{"compound": "monoclinic Ba₂P₂Se₆", "space_group": "P2₁/c", "measured": "volume 28.68 Å³/atom (diffraction)", "method": "r2SCAN+rVV10", "volume [A^3/atom]": 28.6}
{"compound": "tetragonal Co₂KSb₂", "space_group": "I4/mmm", "method": "r2SCAN meta-GGA", "volumetric mass density [g/cm^3]": 5.50, "energy relative to competing phases [meV per atom]": 166, "cohesive energy [eV/atom]": 3.18, "N(EF) [per eV per atom]": 0.38}
{"compound": "cubic F₆KRb₂Y", "space_group": "Fm3̄m", "method": "HSE06 hybrid DFT", "volume [A^3/atom]": 20.8}
{"compound": "AgIn5Se8", "space_group": "P-42m", "measured": "band gap 1.1 eV (polycrystal, UV-vis absorption edge)", "method": "r2SCAN+rVV10", "calculated energy gap [eV]": 0.64}
{"compound": "tetragonal K₂N₄WZr", "space_group": "I4̄", "method": "derived from G0W0 with the Bethe-Salpeter equation (from r2SCAN)", "calculated absolute offset of the optical energy gap from 3.9 eV [eV]": 0.60}
{"compound": "MgMnAlH6", "space_group": "F-43m", "method": "r2SCAN meta-GGA", "volumetric mass density [g/cm^3]": 3.12, "cohesive energy [eV/atom]": 2.66}
{"compound": "Fe2WSi", "space_group": "P3m1", "method": "r2SCAN meta-GGA", "maximum magnetic moment on an individual atom [μB]": 2.38, "saturation magnetic polarisation Js [T]": 0.05, "magnitude of the spin polarisation P at the Fermi energy [%]": 1, "energy gain of the FM state over the most stable alternative spin configuration [meV per magnetic atom]": -33}
{"compound": "trigonal AlC₂KO₆", "space_group": "P3̄m1", "method": "r2SCAN+rVV10", "total magnetic moment per atom [Bohr magnetons per atom]": 0.00}
{"compound": "cubic Mn₃Si", "space_group": "Pm3̄n", "system": "without spin polarization", "method": "r2SCAN meta-GGA", "K0 [GPa]": 281}
{"compound": "orthorhombic InPrPt", "space_group": "Pnma", "method": "GGA-PBE", "volume [A^3/atom]": 23.8}
{"compound": "tetragonal CaGe₂Ir₄Zn₂", "space_group": "I4/mmm", "method": "r2SCAN, from the elastic constants", "longitudinal sound velocity vl (polycrystalline average) [km/s]": 4.65, "polycrystalline shear wave velocity vs [km/s]": 2.53, "ΘD (elastic) [K]": 334}
{"compound": "HfCoP", "space_group": "F-43m", "method": "r2SCAN meta-GGA", "E_f [eV/atom]": -0.94}
{"compound": "rhombohedral Fe₂GeNi₃O₈", "space_group": "R3m", "method": "r2SCAN+U", "maximum magnetic moment on an individual atom [μB]": 3.94, "saturation magnetic polarisation Js [T]": 0.49, "energy gain of the FM state over the most stable alternative spin configuration [meV per magnetic atom]": -127.8}
{"compound": "defect chalcopyrite Ga₂HgSe₄", "method": "r2SCAN meta-GGA", "ε∞ (r2SCAN)": 7.62}
{"compound": "monoclinic Ba₃Fe₄MoO₁₂", "space_group": "C2", "method": "r2SCAN+U", "maximum magnetic moment on an individual atom [μB]": 3.65, "saturation magnetic polarisation Js [T]": 0.00, "energy gain of the FM state over the most stable alternative spin configuration [meV per magnetic atom]": -314.5}
{"compound": "rhombohedral Mg₃Ni₄O₈", "space_group": "R3̄m", "system": "double counting: following, kelvin: 600", "method": "PBEsol+DMFT at 600 K", "magnetic-ion contribution to the states at the poorer edge of the DMFT gap (0 if there is no gap or a wide band sets it) [%]": 1}
{"compound": "monoclinic AuCl₂Na", "space_group": "C2/m", "method": "r2SCAN+rVV10", "volume [A^3/atom]": 25.0}
{"compound": "tetragonal MgNaPt₂Zn₄", "space_group": "P4/mmm", "method": "r2SCAN meta-GGA", "E_f [eV/atom]": -0.41}
{"compound": "hexagonal MgNa₅PSi", "space_group": "P6̄m2", "method": "LAK", "total magnetic moment per atom [Bohr magnetons per atom]": 0.00}
{"compound": "trigonal CdNiO₆Te", "space_group": "P3̄1c", "method": "r2SCAN+U", "volume [A^3/atom]": 11.7}
{"compound": "B2O3", "space_group": "C2", "measured": "B2O3 (amorphous): density 1812 kg/m³ (298 K); B2O3 (phase not stated): cohesive energy 6.467 eV per atom (heats of formation)", "method": "r2SCAN meta-GGA", "volumetric mass density [g/cm^3]": 1.38, "cohesive energy [eV/atom]": 6.69}
{"compound": "orthorhombic AlK₂Li₃Se₄", "space_group": "C222", "method": "GGA-PBE", "total magnetic moment per atom [Bohr magnetons per atom]": 0.00}
{"compound": "CsLaRu2O7", "space_group": "P4/mmm", "method": "r2SCAN meta-GGA", "total magnetic moment per atom [Bohr magnetons per atom]": 0.00}
{"compound": "tetragonal Bi₂O₂S", "space_group": "I4/mmm", "method": "r2SCAN meta-GGA", "total magnetic moment per atom [Bohr magnetons per atom]": 0.00}
{"compound": "rhombohedral Cl₆Cs₂SbTl", "space_group": "R3̄", "method": "HSE06 hybrid DFT", "calculated Eg^dir [eV]": 2.40}
{"compound": "orthorhombic CsF₅Ti", "space_group": "Pnma", "method": "r2SCAN meta-GGA", "volumetric mass density [g/cm^3]": 3.66, "energy relative to competing phases [meV per atom]": -7, "cohesive energy [eV/atom]": 5.01}
{"compound": "B2H6", "space_group": "P21/c", "method": "r2SCAN+D4", "lattice energy UL [kJ mol⁻¹]": 22.8}
{"compound": "triclinic As₂Ge₃Sb₂Te₃", "space_group": "P1", "method": "vdW-DF3-opt2", "E_f [eV/atom]": -0.03}
{"compound": "rhombohedral AcBiO₆Ra₂", "space_group": "R3", "method": "r2SCANh", "total magnetic moment per atom [Bohr magnetons per atom]": 0.00}
{"compound": "orthorhombic CdCoTe₂", "space_group": "Pmc2₁", "method": "r2SCAN+rVV10", "volumetric mass density [g/cm^3]": 5.89, "energy relative to competing phases [meV per atom]": 115, "cohesive energy [eV/atom]": 3.05}
{"compound": "tetragonal I₂ORb₄", "space_group": "I4/mmm", "method": "GGA-PBE", "E_f [eV/atom]": -1.30}
{"compound": "NaCa4As3", "space_group": "P1", "method": "r2SCAN meta-GGA", "volumetric mass density [g/cm^3]": 3.08, "energy relative to competing phases [meV per atom]": 27, "cohesive energy [eV/atom]": 3.48}